DFT results

VHfO4 (space group P-421m, No. 113), in the HfNbO4 lattice
functional: HSE06 hybrid DFT
net magnetic moment: 0.17 μB per atom

SnFe3 (space group Pm-3m)
functional: OFR2
net magnetic moment: 1.77 μB per atom
experiment: SnFe3 (P63/mmc): saturation moment per atom 1.7 μB (single crystal, 2 K, SQUID magnetometry)

Co2NiMoO6 (space group R3)
functional: optB88-vdW
net magnetic moment: 0.40 μB per atom

LaTa$_2$Fe$_3$ (space group No. 123), AFM, alternating (100) planes
functional: DFT (PBEsol)
net magnetic moment: 0.00 μB per atom

La$_2$FeHgO$_6$ (space group No. 148), ordered R$\bar{3}$ structure with 57% unlike-atom pairs
functional: r2SCAN meta-GGA
remark: doubtful: the cells may be in different spin or electronic states, so their differences needn't come from the stated change
net magnetic moment: 0.25 μB per atom

Cs2RuCl2Br4 (space group I4/mmm)
functional: r2SCAN meta-GGA
net magnetic moment: 0.22 μB per atom

HfNi$_7$ (space group No. 187), applied [1$\bar{1}$00]–[0001] shear of +1.2%
functional: r2SCAN meta-GGA
net magnetic moment: 0.27 μB per atom

BaFe2Ga5 (space group Immm)
functional: DFT (PBEsol)
net magnetic moment: 0.30 μB per atom

Fe$_2$Co$_7$Pt$_3$ (space group No. 8)
functional: BEEF-vdW
net magnetic moment: 1.52 μB per atom

Ti5FeZn4 (space group P4/mmm), on the lattice of Zr5FeZn4
functional: DFT (PBEsol)
net magnetic moment: 0.05 μB per atom

HfCr$_4$Al$_3$ (space group No. 123)
functional: r2SCAN meta-GGA
net magnetic moment: 1.31 μB per atom

Ni$_4$ZnO$_8$ (space group No. 166)
functional: r2SCAN meta-GGA
net magnetic moment: 0.15 μB per atom

MnRu$_3$Ge$_4$ (space group No. 146)
functional: r2SCAN meta-GGA
net magnetic moment: 0.50 μB per atom

VMnFeMg (space group No. 131)
functional: r2SCAN-L
remark: doubtful
net magnetic moment: 0.85 μB per atom

BaFeSb$_2$O$_6$ (space group No. 146)
functional: PBEsol+SOC
net magnetic moment: 0.40 μB per atom

CsRb$_2$MnO$_4$ (space group No. 121)
functional: SCAN
net magnetic moment: 0.25 μB per atom

TiMoNbO$_6$ (space group No. 163)
functional: DFT (PBEsol)
remark: not the ground state
net magnetic moment: 0.28 μB per atom

MgMn$_2$HgSTe$_3$ (space group No. 6)
functional: PBEsol+SOC
remark: not the ground state
net magnetic moment: 1.24 μB per atom

MnCo$_3$Ga$_2$ (space group No. 164), +2.4% uniaxial deformation along [1$\bar{1}$00]
functional: r2SCAN meta-GGA
net magnetic moment: 0.82 μB per atom

Pt$_7$Ni$_4$ (space group No. 2)
functional: OFR2
net magnetic moment: 0.47 μB per atom

Mn$_3$GeN$_2$ (space group No. 194)
functional: r2SCAN meta-GGA
net magnetic moment: 1.84 μB per atom

CrAg5P (space group P4/mmm), on the lattice of CrPd5P
functional: DFT (PBEsol)
net magnetic moment: 0.61 μB per atom

Ca2IrGaO6 (space group C2/m), +1.5% biaxial strain in the (010) plane
functional: BLYP
net magnetic moment: 0.18 μB per atom

CoIrNiAl (space group No. 47)
functional: WC
net magnetic moment: 0.34 μB per atom